First-principles data

- BS (Fm-3m): r2SCAN+rVV10 volume 10.6 Å³/atom
- Li₂TaBiO₆ (R3), +1.5% biaxial strain in the (0001) plane: MS1 volume 11.3 Å³/atom
- In3GaAl2Sb6 (Pmm2): GGA-PBEsol volume 31.7 Å³/atom
- NbVN₂ (Imm2), -1.2% uniaxial strain along [001]: r2SCAN meta-GGA volume 9.7 Å³/atom
- HfZr₄TiN₆ (P4mm): r2SCAN+D3(BJ)-ATM volume 11.6 Å³/atom
- AgHg₂InSe₄ (I4̄2m): DFT-LDA volume 27.4 Å³/atom
- LaScSe₂O₂ (Aea2): HSE06 hybrid DFT volume 18.7 Å³/atom
- Mg₃MoP₄ (Pmn2₁), +0.5% uniaxial strain along [100]: r2SCAN meta-GGA volume 23.7 Å³/atom
- AlCoCuNi (Pmmm): GGA-PBEsol volume 11.1 Å³/atom
- Zn₃Ag (Cmmm): r2SCAN meta-GGA volume 14.9 Å³/atom
- PbZn3Se2STe (Cm): PET-MAD-S 1.6 (machine-learned potential) volume 25.9 Å³/atom
- HfZr2Co3Zn3In3 (Imm2), +0.5% biaxial strain in the (001) plane: r2SCAN+SOC volume 16.1 Å³/atom
- vanadium(V) oxide (Fdd2): r2SCAN meta-GGA volume 20.0 Å³/atom; vs expt.: V2O5 (Pmmn): volume = 12.65 Å³/atom (diffraction)
- theta-Ni2Si (P63/mmc): r2SCAN meta-GGA volume 10.6 Å³/atom; vs expt.: volume = 10.22 Å³/atom (diffraction)
- GaAl₃N₄ (Amm2), +1% uniaxial strain along [100]: GGA-PBEsol volume 10.8 Å³/atom
- β-Al2TiO5 (Cmcm), +0.75% biaxial strain in the (100) plane: GGA-PBEsol volume 10.3 Å³/atom
- Ba2Bi2O7 (Imma): SevenNet-l3i5 (machine-learned potential) volume 17.3 Å³/atom
- MgCa₂F₆ (P3̄1m), -3% uniaxial strain along [0001]: DFT-LDA volume 12.5 Å³/atom
- CaZn₂S₂Te (P3m1): AM05 volume 25.9 Å³/atom
- TiTaGe2 (Pmmm): HSE06 hybrid DFT volume 16.2 Å³/atom
- Ti₂NbIn (Cmmm): r2SCAN+D3(BJ) volume 17.9 Å³/atom
- KLiCdS₂ (I4̄m2): GGA-PBEsol volume 22.5 Å³/atom
- AuCu₄Sn (F4̄3m): vdW-DF-cx volume 14.1 Å³/atom
- Mg₂ScZrAu₂Cu₂ (P4̄m2): PET-OMat-S (machine-learned potential) volume 17.6 Å³/atom
- cubic aluminum phosphide: PET-OMAD-S (machine-learned potential) volume 20.5 Å³/atom
- 1T-palladium diselenide (P3̄m1), +1% uniaxial strain along [0001]: MACE-MPA-0 (machine-learned potential) volume 20.5 Å³/atom; vs expt.: unstrained PdSe2 (Pbca): volume = 21.20 Å³/atom (diffraction)
- MgLuNO (P4/mmm): MACE-MPA-0 (machine-learned potential) volume 11.8 Å³/atom
- V₆PtNi (Pm3̄): SCAN+rVV10 volume 12.8 Å³/atom
- RbMgAuSe₂ (Cmme): GGA-PBEsol volume 27.4 Å³/atom
- Ga₅As₄Sb (Imm2): r2SCAN+D3(BJ) volume 23.5 Å³/atom
- Cu₂ZnIn₂Se₃S₂ (Cm): HSE06 hybrid DFT volume 23.2 Å³/atom
- Ta₂PtAl₃ (R3̄m): r2SCAN meta-GGA volume 15.4 Å³/atom